First-principles data

According to PBE+D3, alpha-Bi2Mo3O12 (remark: D3 may have made this false; it relaxed far from the starting structure) has a cell length a of 7.526 angstrom, a lattice parameter b of 11.762 angstrom, a c-axis length of 11.820 angstrom and an angle between the a and c axes of 109.25 deg. In experiments on Ni2Mo3O8 (P63mc), a = 5.747, c = 9.863 Å (15 K, neutron powder diffraction). According to optB86b-vdW, hexagonal Ni2Mo3O8 [#186] has a cell length a of 5.738 angstrom and a c-axis length of 9.880 angstrom. Experimentally, InPS4 (I-4) has a = 5.623, c = 9.058 Å (diffraction). According to r2SCANh, tetragonal InPS4 [#82] has a cell length a of 5.746 angstrom and a c-axis length of 9.044 angstrom. In the lab, GdIn3 (Pm-3m) shows a = 4.607 Å (single crystal, 295 K, X-ray diffraction). According to optB86b-vdW, cubic GdIn3 [#221] has a cell length a of 4.627 angstrom. Experimentally, PbHfO3 (Pbam) has a = 5.858, b = 11.722, c = 8.225 Å (diffraction, on the paper's own axes). According to revPBE+D3, orthorhombic PbHfO3 [#55] has a cell length a of 5.863 angstrom, a lattice parameter b of 11.772 angstrom and a c-axis length of 8.205 angstrom. Measurements on CaV2O6 (C2/m) find a = 10.063, b = 3.674, c = 7.04 Å (powder, synchrotron X-ray diffraction, on the paper's own axes). According to r2SCAN+D3, CaV2O6 [C2/m] has a cell length a of 9.812 angstrom, a lattice parameter b of 3.630 angstrom, a c-axis length of 7.099 angstrom and an angle between the a and c axes of 104.69 deg. In the lab, HfCoSb (F-43m) shows a = 6.038 Å. At the vdW-DF-cx level, half-Heusler HfCoSb shows a cell length a of 5.999 angstrom. In the lab, Pt2Al3 (P-3m1) shows a = 4.207, c = 5.173 Å (Ni2Al3 type, powder XRD with LaB6 standard). According to B3LYP, trigonal Pt2Al3 [#164] has a cell length a of 4.261 angstrom and a c-axis length of 5.218 angstrom. When Rh2VSn (I4/mmm) is measured, a = 4.062, c = 7.291 Å (tetragonally distorted Heusler). At the vdW-DF-cx level, tetragonal Rh2VSn [#139] shows a cell length a of 4.027 angstrom and a c-axis length of 7.339 angstrom. In experiments on BaSe (Fm-3m), a = 6.6 Å (cubic, 298 K). According to vdW-DF3-opt2, rock-salt BaSe [Fm-3m] has a cell length a of 6.585 angstrom. As measured, LaAl2 (Fd-3m) has a = 8.153 Å (Cu2Mg type). According to r²SCAN, cubic Laves phase LaAl2 has a cell length a of 8.134 angstrom. Measurements on TlBiS2 (R-3m) find a = 4.15 Å (rhombohedral, hexagonal axes). At the BLYP level, TlBiS2 [R-3m] shows a cell length a of 4.259 angstrom and a c-axis length of 22.881 angstrom. In experiments on PbMoO4 (I41/a), a = 5.435, c = 12.11 Å (wulfenite). At the LAK level, scheelite-type PbMoO4 shows a cell length a of 5.511 angstrom and a c-axis length of 12.254 angstrom. Experiment gives PrNi (Cmcm) a = 3.831, b = 10.543, c = 4.369 Å (diffraction, on the paper's own axes). At the GGA-PBEsol level, CrB-type PrNi shows a cell length a of 3.805 angstrom, a lattice parameter b of 10.508 angstrom and a c-axis length of 4.255 angstrom. Measurements on Ti3AlC2 (P63/mmc) find a = 3.06, c = 18.66 Å (powder, X-ray diffraction). According to revPBE, α-Ti3AlC2 has a cell length a of 3.093 angstrom and a c-axis length of 18.763 angstrom. When HgGa2S4 (I-4) is measured, a = 5.507, c = 10.23 Å (defect chalcopyrite, 298 K). At the AM05 level, defect chalcopyrite HgGa2S4 shows a cell length a of 5.557 angstrom and a c-axis length of 10.297 angstrom. Measurements on Fe2(SeO3)3 (P63/m) find a = 7.872, c = 7.326 Å (single crystal, single-crystal X-ray diffraction). According to HSE, hexagonal Fe2(SeO3)3 [#176] has a cell length a of 8.045 angstrom and a c-axis length of 7.375 angstrom. Measurements on BaY2CuO5 (Pnma) find a = 12.179, b = 5.659, c = 7.132 Å (293 K, diffraction, on the paper's own axes). At the GGA-PBE level, Y-211 (BaY2CuO5) shows a cell length a of 12.230 angstrom, a lattice parameter b of 5.695 angstrom and a c-axis length of 7.239 angstrom. When ZnAs (Pbca) is measured, a = 5.677, b = 7.28, c = 7.559 Å (X-ray diffraction, on the paper's own axes). According to GGA-PBE, orthorhombic ZnAs has a cell length a of 5.744 angstrom, a lattice parameter b of 7.324 angstrom and a c-axis length of 7.641 angstrom. In experiments on V2C (Pbcn), a = 4.567, b = 5.744, c = 5.026 Å (diffraction, on the paper's own axes). At the vdW-DF2 level, V2C [Pbcn] shows a cell length a of 4.592 angstrom, a lattice parameter b of 5.864 angstrom and a c-axis length of 5.112 angstrom. Experimentally, BaH2 (Pnma) has a = 6.782, b = 4.16, c = 7.843 Å (orthorhombic cotunnite-type, 298 K, Pnma setting, neutron powder diffraction, on the paper's own axes). According to r2SCAN0, orthorhombic BaH2 [#62] has a cell length a of 6.806 angstrom, a lattice parameter b of 4.147 angstrom and a c-axis length of 7.867 angstrom. When Fe3Si (Fm-3m) is measured, a = 5.64 Å. At the revTPSS level, gupeiite (Fe3Si) shows a cell length a of 5.530 angstrom. Measurements on Hf2SnC (P63/mmc) find a = 3.32, c = 14.39 Å (211 MAX phase). According to PBE0, Hf2SnC MAX phase has a cell length a of 3.316 angstrom and a c-axis length of 14.519 angstrom. In the lab, HgCr2S4 (Fd-3m) shows a = 10.235 Å (spinel). According to GGA-PBE, spinel HgCr2S4 has a cell length a of 10.336 angstrom. Experimentally, CuRh2S4 (Fd-3m) has a = 9.72 Å (spinel). According to vdW-DF3-opt2, spinel CuRh2S4 has a cell length a of 9.805 angstrom. Experiment gives YCu (Pm-3m) a = 3.476 Å (CsCl type, 298 K). At the MS2 level, CsCl-type YCu shows a cell length a of 3.454 angstrom. When Ho (P63/mmc) is measured, a = 3.577, c = 5.619 Å (hexagonal). According to r²SCAN, hcp Ho has a cell length a of 3.580 angstrom and a c-axis length of 5.730 angstrom. Experimentally, Ba4Ge3S9Cl2 (P63) has a = 9.82, c = 12.054 Å (hexagonal). According to rev-vdW-DF2, Ba4Ge3S9Cl2 [P63] has a cell length a of 9.794 angstrom and a c-axis length of 12.043 angstrom. Measurements on KEuPSe4 (P21/m) find a = 6.847, b = 6.952, c = 9.044 Å (crystal structure refinement, on the paper's own axes). At the revPBE+D3 level, monoclinic KEuPSe4 [#11] shows a cell length a of 6.634 angstrom, a lattice parameter b of 6.817 angstrom, a c-axis length of 8.960 angstrom and an angle between the a and c axes of 108.97 deg. When YVO4 (I41/amd) is measured, a = 7.12, c = 6.29 Å (zircon). At the BLYP level, tetragonal YVO4 [#141] shows a cell length a of 7.250 angstrom and a c-axis length of 6.377 angstrom. Experiment gives CsDyZnTe3 (Cmcm) a = 4.384, b = 16.709, c = 11.619 Å (153 K, diffraction, on the paper's own axes). According to vdW-DF3-opt2, orthorhombic CsDyZnTe3 [#63] has a cell length a of 4.371 angstrom, a lattice parameter b of 16.632 angstrom and a c-axis length of 11.566 angstrom. When FeSi2 (Cmce) is measured, a = 9.879, b = 7.801, c = 7.837 Å (polycrystal, 295 K, powder X-ray diffraction, on the paper's own axes). At the r²SCAN level, beta-FeSi2 shows a cell length a of 9.815 angstrom, a lattice parameter b of 7.704 angstrom and a c-axis length of 7.755 angstrom.